Computed values

1. Pt$_2$CuSi (space group P4/mmm): PBEsol E$_{form}$ -0.4 eV atom⁻¹
2. HgInPSe (space group R3m): r2SCAN single-crystal elastic constant C33 112.8 GPa, single-crystal elastic constant C44 20.06 GPa, ν$_{VRH}$ 0.323, longitudinal wave speed c$_L$ in a polycrystal 3.732 km s⁻¹, polycrystalline transverse sound velocity 1.908 km s⁻¹, θ$_D$ from the mean sound velocity 211.0 K
3. Pd$_8$Ga (space group I4/mmm): GFN1-xTB (tight binding) single-crystal elastic constant C44 33.84 GPa, ν$_{VRH}$ 0.434, longitudinal wave speed c$_L$ in a polycrystal 3.872 km s⁻¹, polycrystalline transverse sound velocity 1.324 km s⁻¹, θ$_D$ from the mean sound velocity 180.1 K
4. Mg4LaY (space group F-43m): MS-PBEl cell volume per atom 28 Å^3/atom
5. MnZnTe2 (space group P-4m2): MGGAC calculated E$_{gap}$ 2.1 eV; vs observed: MnZnTe2 (alloy, F-43m): optical gap = 2.0 eV (UV-vis-NIR absorption edge)
6. Ca2AgPtIn4 (space group Amm2): PBEsol E$_{form}$ -0.6 eV atom⁻¹
7. Ti$_2$Cr (space group Cmcm), P = 2 GPa: PET-OMAD-S (machine-learned potential) (remark: without LO-TO splitting) top zone-centre optical mode 272 cm⁻¹
8. ordered Hg$_{0.5}$Cd$_{0.5}$S$_{0.5}$Se$_{0.5}$ (space group R3m): HSE06 m$_e$* 0.07 m₀
9. Nb$_5$Al (space group Cmmm): PET-OMat-S (machine-learned potential) K$_0$ 158 GPa
10. SnTaNbO$_6$ (space group Cm): r2SCAN a-axis lattice constant 9.935 angstrom, lattice parameter b 3.839 angstrom, lattice parameter c 7.643 angstrom, density ρ 6.065 g/cc, average nearest-neighbor distance 1.906 angstrom, β (conventional cell) 113.4 deg
11. Au4In3 (space group I4/mmm): PET-OMat-S (machine-learned potential) (remark: without LO-TO splitting) top zone-centre optical mode 171 cm⁻¹
12. Cs$_2$AgTaSe$_4$ (space group Fddd), +2% [010] uniaxial strain, lateral dimensions fixed: optPBE-vdW total energy per atom referenced to zero strain 0.819 meV per atom, applied uniaxial stress (σ > 0 for tension) 0.400 GPa
13. ilmenite zinc metastannate: r2SCAN cell volume per atom 11 Å^3/atom
14. SrCuAs (space group P63/mmc): r2SCAN (remark: without LO-TO splitting) top zone-centre optical mode 198 cm⁻¹
15. Zn3CdSTe3 (space group Cm): PBEsol harmonic average of the effective mass of holes over crystal directions 0.217 m₀, shear modulus (VRH average) 22.52 GPa, Hill-averaged Young's modulus 59.18 GPa, Γ-point frequency of the computational cell's topmost phonon branch 286.6 cm⁻¹, Zn$_4$STe$_3$–Cd$_4$STe$_3$ mixing energy (I-42m endmembers as reference) 5.418 meV per atom, ν$_{VRH}$ 0.314
16. ordered In$_{0.8}$Ga$_{0.2}$As$_{0.8}$Sb$_{0.2}$ (space group R3m): PET-MAD-S 1.6 (machine-learned potential) E$_{form}$ -0.4 eV atom⁻¹